DFT results

We ran r2SCAN on tetragonal TaZrN in P4/nmm, tetragonal and found that its V/N is 14.8 Å³ per atom.

When tetragonal WPtAg in P4/nmm, tetragonal is calculated with optB88-vdW, the V/N is 16.5 Å³ per atom.

We ran r2SCAN+rVV10 on Cu2SiS3 in Imm2 (-2.25% biaxial strain in the (010) plane) and found that its V/N is 16.8 Å³ per atom.

When tetragonal AgLa2Zn3Al4 in P-4m2, tetragonal is calculated with PBEsol, the V/N is 19.7 Å³ per atom.

When monoclinic Na2H2ClF3 in Pm, monoclinic (biaxial ε∥ = +1.5%, (001) plane) is calculated with HSE06, the V/N is 15.3 Å³ per atom.

When tetragonal BaAl2Zn2 in I4/mmm, tetragonal is calculated with HSE06, the V/N is 22.6 Å³ per atom.

When rhombohedral Ba2PtSe in R-3m, rhombohedral is calculated with PBEsol, the V/N is 33.1 Å³ per atom.

We ran PBEsol+D3(BJ) on Ba2CdB2O6 in C2/m and found that its V/N is 13.1 Å³ per atom.

We ran N12 on cubic Pt7Cu in Fm-3m, cubic and found that its V/N is 14.7 Å³ per atom. Measurements on Pt7Cu (Fm-3m) find a volume of 14.77 Å³/atom (diffraction).

We ran PET-OMAD-S (machine-learned potential) on orthorhombic AgBC4P2N2 in Cmm2, orthorhombic and found that its V/N is 22.4 Å³ per atom.

We ran WC on tetragonal BaRuAs in P4/nmm, tetragonal (remark: doubtful: it relaxed to a cell whose proportions differ from the given one's by over 8%) and found that its V/N is 26.5 Å³ per atom.

When tetragonal RbNaCa2AsSb in P4mm, tetragonal is calculated with PBEsol, the V/N is 34.6 Å³ per atom.

We ran PBEsol on tetragonal Si6MoWCo4 in I4/mmm, tetragonal and found that its V/N is 11.6 Å³ per atom.

When ZrRu2Sn in Fm-3m (+0.5% biaxial strain in the (001) plane) is calculated with MS-PBEl, the V/N is 16.7 Å³ per atom.

We ran HSE06+D3(BJ) on triclinic CuSeO3 in P-1, triclinic (remark: not the ground state) and found that its V/N is 13.7 Å³ per atom. Measurements on CuSeO3 (P21/c) find a volume of 13.36 Å³/atom (diffraction).

When monoclinic In2Se2BrI in Cm, monoclinic is calculated with rVV10 (remark: doubtful: it relaxed to a cell whose proportions differ from the given one's by over 8%), the V/N is 33.4 Å³ per atom.

When orthorhombic YMoO3 in Pnma, orthorhombic (+2.4% axial strain in the [001] direction) is calculated with r2SCAN (remark: not the ground state), the V/N is 12.4 Å³ per atom.

We ran r2SCAN on orthorhombic OsBiSb in Pmn21, orthorhombic and found that its V/N is 23.0 Å³ per atom.

We ran r2SCAN on CdSiP2 in I-42d (+3.6% uniaxial strain along [110]) and found that its V/N is 21.5 Å³ per atom.

We ran PET-OMAD-S (machine-learned potential) on Cs2Ba2AsSb in P4mm and found that its V/N is 47.2 Å³ per atom.

When WC-type RuB (biaxial ε∥ = +1.2%, (11-20) plane) is calculated with PBEsol, the V/N is 10.1 Å³ per atom.

We ran SCAN on tetragonal Ni2PdIn in P4/mmm, tetragonal and found that its V/N is 13.7 Å³ per atom.

We ran GFN1-xTB (tight binding) on Pb6CdSe7 in I4/mmm and found that its V/N is 26.1 Å³ per atom.

When GaBAsSb in Pmm2 (at 6 GPa) is calculated with PBEsol, the V/N is 19.0 Å³ per atom.

When hexagonal CuMgAs in P63mc, hexagonal is calculated with PBEsol, the V/N is 19.3 Å³ per atom. Experiment gives CuMgAs (P4/nmm) a volume of 16.31 Å³/atom (diffraction).

We ran PBEsol on YZrAl6 in P-6m2 and found that its V/N is 18.0 Å³ per atom.

We ran BEEF-vdW on orthorhombic NiAl3 in Pmmm, orthorhombic and found that its V/N is 14.2 Å³ per atom.

When SrLi2SiTe4 in I222 is calculated with PET-OMat-S (machine-learned potential), the V/N is 30.6 Å³ per atom.

We ran AM05 on cubic Zn4OTe3 in P-43m, cubic (biaxial ε∥ = -1.5%, (001) plane) and found that its V/N is 23.0 Å³ per atom.

When trigonal NbTi2C2N in P3m1, trigonal is calculated with vdW-DF3-opt2, the V/N is 10.3 Å³ per atom.

We ran HSE06 on tetragonal SrZn2GaSi in I4mm, tetragonal (+1.6% axial strain in the [100] direction) and found that its V/N is 20.1 Å³ per atom.

When rhombohedral NiPt in R-3m, rhombohedral (biaxial ε∥ = +1.5%, (10-10) plane) is calculated with r2SCAN, the V/N is 13.6 Å³ per atom.